DFT results

Crystal & Space group & Case & experiment & Method & Remark & Calculated band gap [eV] \\
\hline
PtCoO₂ delafossite & - & +2.25% shear strain between [1-100] and [0001] & unstrained PtCoO2 (delafossite 3R, R-3m): band gap 0 eV (metallic, no gap) & r²SCAN+rVV10+SOC & - & 0.0 \\
LuSF & R-3m & +1.12% shear strain between [0001] and [11-20] & - & DD-PBE0 & - & 3.8 \\
NiTiO3 & R32 & - & - & HSE06 & not the ground state & 3.0 \\
LiAl₂ & Fm-3m & - & - & HSE06 & - & 0.0 \\